Pt replacing Na in thenardite (disodium sulfate) (space group Fddd) (1-in-8 replacement) was studied in HSE06@PBE, where its calculated widest gap in the density of states around E_F equals 2.882 eV, its calculated E_LUMO − E_HOMO equals 2.882 eV, its total spin magnetic moment of the cell equals 1 μ_B and its largest local magnetic moment (spin contribution) equals 0.748 μ_B.
As replacing S in WSSe (space group P-6m2) (1-in-8 replacement) was studied in PBE+D3(BJ), where its calculated widest gap in the density of states around E_F equals 0.664 eV and its calculated E_LUMO − E_HOMO equals 0.000 eV. In the lab, WSSe (P3m1) shows an optical gap of 1.89 eV (film, 1 layer, 4 K, reflectance contrast and photoluminescence).
Within HSE06, CdI2-type nickel(IV) oxide (-0.5% biaxial strain in the (0001) plane) is found to have a calculated widest gap in the density of states around E_F of 2.268 eV and a calculated E_LUMO − E_HOMO of 2.268 eV.
KAuS (space group Cmcm) was studied in HSE06@PBE, where its calculated widest gap in the density of states around E_F equals 2.951 eV and its calculated E_LUMO − E_HOMO equals 2.951 eV.
Within HSE06@PBE, the neutral O vacancy (site 2 of 8) in SnSi2GeO8 (space group P1) (24-atom simulation cell) is found to have a calculated widest gap in the density of states around E_F of 5.077 eV and a calculated E_LUMO − E_HOMO of 5.077 eV.
Within PBE+D3(BJ), MgGeCS (space group Pmm2) is found to have a calculated widest gap in the density of states around E_F of 0.479 eV and a calculated E_LUMO − E_HOMO of 0.479 eV.
Within WC, Zr substituting for Sc in Sc2InN3 (space group I4/mmm) (1 in 10) is found to have a calculated widest gap in the density of states around E_F of 0.439 eV and a calculated E_LUMO − E_HOMO of 0.000 eV.
B2NP (space group R3m) was studied in HSE06, where its calculated widest gap in the density of states around E_F equals 1.180 eV and its calculated E_LUMO − E_HOMO equals 1.180 eV.
The neutral N vacancy in GaAl3N4 (space group P-43m) (32-atom simulation cell) was studied in HSE06, where its calculated widest gap in the density of states around E_F equals 2.651 eV, its calculated E_LUMO − E_HOMO equals 0.224 eV, its total spin magnetic moment of the cell equals 1 μ_B and its largest local magnetic moment (spin contribution) equals 0.200 μ_B. Experiment gives Al0.75Ga0.25N (alloy, wurtzite, P63mc) a band gap of 5.25 eV (film, 300 K, deep-UV photoluminescence).
Within HSE06, a neutral Sn-on-Si antisite defect (site 11 of 11) in Sn3Ge2Si11 (space group Cm) (48-atom simulation cell) is found to have a calculated widest gap in the density of states around E_F of 0.371 eV and a calculated E_LUMO − E_HOMO of 0.371 eV.
Within PW91, ScInN2 (space group R-3m) is found to have a calculated widest gap in the density of states around E_F of 1.038 eV and a calculated E_LUMO − E_HOMO of 1.038 eV.
Within PBEsol, Zn2SSe (space group R3m) is found to have a calculated widest gap in the density of states around E_F of 1.431 eV and a calculated E_LUMO − E_HOMO of 1.431 eV.
Within PBEsol, rutile-type silicon(IV) oxide is found to have a calculated widest gap in the density of states around E_F of 5.316 eV and a calculated E_LUMO − E_HOMO of 5.316 eV. As measured, it has an optical gap of 8.75 eV (single crystal, 290 K, optical absorption threshold).
Hf replacing Lu in YLuSe2F2 (space group R-3m) (1-in-4 replacement) was studied in PBEsol0, where its calculated widest gap in the density of states around E_F equals 2.048 eV and its calculated E_LUMO − E_HOMO equals 0.000 eV.
A neutral Se-on-S antisite defect (site 2 of 7) in Mo4SeS7 (space group Cm) (24-atom simulation cell) was studied in HSE06@PBE, where its calculated widest gap in the density of states around E_F equals 1.190 eV and its calculated E_LUMO − E_HOMO equals 1.190 eV.
A neutral Se vacancy (3-fold site) in Sb4Se3Te3 (space group P-1) (30-atom cell) was studied in PBEsol0, where its calculated widest gap in the density of states around E_F equals 1.066 eV and its calculated E_LUMO − E_HOMO equals 1.066 eV. As measured, undoped Sb2Se1.5Te1.5 (alloy) has an optical gap of 0.09 eV (optical properties).